r2SCAN predicts that Zr₄GeAs₇ (Pm, monoclinic) has an average volume per atom of 19.1 Å³ per atom.

PBEsol gives lutetium tantalum oxide (LuTaO₄) (Cmmm, orthorhombic) (remark: doubtful) an average electron effective mass of 0.88 m_0.

PET-OMat-S (machine-learned potential) predicts that the Mg-Au-In compound Mg₂AuIn (Pmm2, orthorhombic) (+2% biaxial strain in the (010) plane) has an elastic strain energy of 4.091 meV atom⁻¹ and a mean in-plane stress σ_∥ (positive = tensile) of 1.453 GPa.

PBEsol predicts that hexagonal Rb3Sb (P63/mmc) (-1.2% biaxial strain in the (0001) plane) has an elastic strain energy of 1.392 meV atom⁻¹ and a mean in-plane stress σ_∥ (positive = tensile) of -0.379 GPa.

GFN1-xTB (tight binding) gives ZrS2 (P63/mmc) (remark: doubtful: it relaxed to a cell whose proportions differ from the given one's by over 8%) a relative energy E_rel (reference: Fm3̄m structure) of 196.6 meV atom⁻¹.

PBEsol predicts that cadmium zinc selenide (CdZnSe₂) (P3m1, trigonal) has a lowest zone-center optical phonon frequency (negative if imaginary) of 38.91 cm-1.

PBE predicts that MoAg (Cmmm) (-2.4% biaxial strain in the (100) plane, other dimensions held) has a calculated band gap E_g of 0.00 eV.

SevenNet-l3i5 (machine-learned potential) predicts that wurtzite GaAs (P63mc) has a lowest zone-center optical phonon frequency (negative if imaginary) of 63.81 cm-1.

PET-OMAD-S (machine-learned potential) gives Cd₄Te₃Se (P4̄3m, cubic) (+1.5% biaxial strain in the (111) plane) an elastic strain energy of 3.269 meV atom⁻¹ and a mean in-plane stress σ_∥ (positive = tensile) of 1.068 GPa.

PBEsol gives Nb2AlC MAX phase (P63/mmc) (+1.5% biaxial strain in the (0001) plane) a mean density of states in a window of roughly ±0.2 eV centred on E_F of 0.416 states/eV per atom.

HSE03 gives cadmium copper oxide (CdCu₃O₄) (P3m1, trigonal) a calculated band gap E_g of 0.00 eV.

PBE predicts that lead chloride (PbCl₂) (Fm3̄m, cubic) (-1.5% uniaxial strain along [110]) has an elastic strain energy of 0.524 meV atom⁻¹ and a tension-positive uniaxial stress of -0.344 GPa.

PET-MAD-S 1.6 (machine-learned potential) predicts that titanium tungsten molybdenum carbide (Ti₂WMoC₄) (C2/m, monoclinic) has a ΔE_f of -0.54 eV/atom.

r2SCAN predicts that calcium mercury bismuth fluoride (CaHgBiF) (P4/nmm, tetragonal) (on the lattice of CaCdBiF) has a mean density of states in a window of roughly ±0.2 eV centred on E_F of 0.119 states/eV per atom.

HSE06 predicts that a two-dimensional structure of indium telluride (InTe) has an electron affinity (EA) of 3.78 eV.

GW (G₀W₀@PBEsol) predicts that scandium yttrium aluminum nitride (ScYAlN₃) (I4mm, tetragonal) has a calculated band gap E_g of 1.17 eV.

MACE-MPA-0 (machine-learned potential) gives CdSnSeTe (R3m, rhombohedral) an elastic modulus C44 of 13.39 GPa, a polycrystalline Poisson's ratio ν (Hill average) of 0.337, a polycrystalline longitudinal sound velocity of 3.012 km s⁻¹, a v_t (polycrystal) of 1.493 km s⁻¹ and a θ_D from elastic constants of 163.6 K.

PET-OMAD-S (machine-learned potential) gives K2CuSb (Cmcm) (remark: without LO-TO splitting) a top zone-centre optical mode of 244 cm-1.

Measurements on LiNbO3 (R3c) find a density of 4.63 g/cm³ (single crystal). PBE gives lithium niobium oxide (LiNbO₃) (R3m, rhombohedral) a ρ_calc of 3.862 g/cc, a mean nearest-neighbour distance of 1.899 Å, a lattice parameter a of 5.558 Å, a c lattice constant of 7.129 Å and a ⟨d⟩ from the Li site to its 12 NNs of 2.768 Å.

rVV10 predicts that a two-dimensional structure of SnSc₂Se₂Te₂ has a mean nearest-neighbour distance of 2.836 Å, a thickness between the outermost atoms of 11.15 Å, a lattice parameter a of 4.033 Å and a ⟨d⟩ from the Sc site to its 6 NNs of 2.870 Å.

LDA gives NbSbI (P3m1, trigonal) a mean density of states in a window of roughly ±0.2 eV centred on E_F of 0.878 states/eV per atom and an average v_F of 3.396 10⁵ m/s.

r2SCAN gives a two-dimensional structure of H₂MnO₂ a largest local spin magnetic moment μ_spin of 4.569 μB.

PBEsol predicts that BaIn2Al2 (Imm2) (+1.2% biaxial strain in the (001) plane) has an average volume per atom of 26.2 Å³ per atom.

AM05 gives potassium iron fluoride (K₃FeF₆) (Fm3̄m, cubic) a magnetic moment of 0.50 Bohr magnetons per atom.

PBE gives the Hf-Zr compound HfZr (P6̄m2, hexagonal) a lattice parameter a of 3.216 Å, a c lattice constant of 5.116 Å, a ρ_calc of 9.771 g/cc and a mean nearest-neighbour distance of 3.161 Å.

PBEsol gives SnGe₃Si₂N₈ (Pm, monoclinic) a lattice parameter a of 7.908 Å, a lattice constant b of 3.073 Å, a c lattice constant of 8.036 Å, a ρ_calc of 4.895 g/cc, a mean nearest-neighbour distance of 1.799 Å and a β (conventional cell) of 118.7 degrees.

As measured, unstrained Zn3In2S6 (P3m1) has a band gap of 2.8 eV (optical absorption). LDA predicts that Zn3In2S6 (P3m1) (+1.5% uniaxial strain along [1-100]) has a calculated smallest direct gap of 0.150 eV.

When CuSe (P63/mmc) is measured, a = 3.976, c = 17.243 Å (B18) and the density is 6.122 g/cm³ (klockmannite, 298 K, X-ray density). PBEsol predicts that hexagonal CuSe has a lattice parameter a of 3.968 Å, a c lattice constant of 17.21 Å, a ρ_calc of 6.052 g/cc, a mean nearest-neighbour distance of 2.352 Å, a min. Cu–1NN distance of 2.291 Å and a maximum first-shell Cu–neighbour separation r_max of 2.444 Å.

r2SCAN gives TiSiC₂ (P3m1, trigonal) a θ_D from elastic constants of 737.7 K.

As measured, HfO2 (Pbca) has a = 5.06, b = 10.017, c = 5.228 Å (diffraction, on the paper's own axes). As measured, unstrained HfO2 (phase not stated) has a density of 10.2 g/cm³. PBEsol gives orthorhombic-I HfO₂ (Pbca, orthorhombic) (+1.6% biaxial strain in the (100) plane) a lattice parameter a of 5.062 Å, a lattice constant b of 5.333 Å, a c lattice constant of 10.23 Å, a ρ_calc of 10.13 g/cc, a mean nearest-neighbour distance of 2.094 Å and a min. O–1NN distance of 2.051 Å.

PBE gives perovskite RbMnF₃ (+1.6% biaxial strain in the (001) plane) a largest local spin magnetic moment μ_spin of 4.414 μB, an elastic strain energy of 1.954 meV atom⁻¹ and a mean in-plane stress σ_∥ (positive = tensile) of 1.610 GPa.

In the lab, unstrained MgTiO3 (R-3) shows a band gap of 3.7 eV (298 K). HSE06 gives MgTiO3 (I4/mcm) (on the lattice of MgHfO3) a calculated smallest direct gap of 3.443 eV.